Simulation summary

hybrid DFT (HSE06) gives zirconium nickel tin half-Heusler a computed lowest direct bandgap of 1.23 eV. In the lab, it shows a smallest direct gap of 1.0 eV (half-Heusler, single crystal, optical reflectivity with Kramers-Kronig analysis).
DFT (r2SCAN) gives the (111) surface of BaHo2BeO5 (P4/mbm) a surface formation energy of 0.9 J/m².
hybrid DFT (HSE06) gives Li3VO4 (Pmn21) a computed bandgap of 5.7 eV. In experiments on Li3VO4 (Pmn21), the optical gap is 3.87 eV (single crystal, UV-visible transmission edge).
DFT (r2SCAN) gives Ag3InF6 (P21/c) a formation energy per atom of -1.8 eV atom⁻¹.
r2SCAN+rVV10 gives AuLaSb (P6₃/mmc, No. 194) an atomic volume of 27 Å3/atom. As measured, it has a volume of 26.13 Å³/atom (295 K, diffraction).
the study of doping limits (r2SCAN, against HSE06's band edges) gives HgSb2O6 (P-31m) a p-type doping limit above the VBM of 2.02 eV and an n-type doping limit below the conduction band minimum of -1.20 eV.
vdW-DF-cx predicts that strontium hydride iodide (P4/nmm, No. 129) has a crystallographic density Dx of 4.78 g/cm³ and a signed distance to the hull of all other phases (positive above) of -49 meV atom⁻¹. As measured, it has a density of 4.43 g/cm³ (PbClF type, 298 K).
DFT (r2SCAN) predicts that Ni₂Co₂SmSb (Cmmm, No. 65) (remark: 4f moments left out) has a magnetic moment of 0.8 μ_B/atom.
r2SCAN+rVV10 predicts that LaCoSn2 (Cmcm) has a formation energy per atom of -0.5 eV atom⁻¹.
a learned potential, which relaxed it where DFT didn't gives Ca2Al5 (P63/mcm) an equilibrium volume predicted by a machine-learned interatomic potential of 20.83 Å3/atom, a formation energy E_f from a purely MLIP-based relaxation of -0.114 eV atom⁻¹ and an E_hull (ML potential only, no DFT relaxation) of 162 meV atom⁻¹.
a learned potential, which relaxed it where DFT didn't predicts that Al₄LaBa (P4mm, No. 99) has an equilibrium volume predicted by a machine-learned interatomic potential of 26.25 Å3/atom, a formation energy E_f from a purely MLIP-based relaxation of -0.330 eV atom⁻¹ and an E_hull (ML potential only, no DFT relaxation) of 95 meV atom⁻¹.
DFT (r2SCAN) predicts that InLi₃O₃ (R-3, No. 148) has an atomic volume of 10 Å3/atom. In the lab, InLi3O3 (P-3c1) shows a volume of 9.91 Å³/atom (diffraction).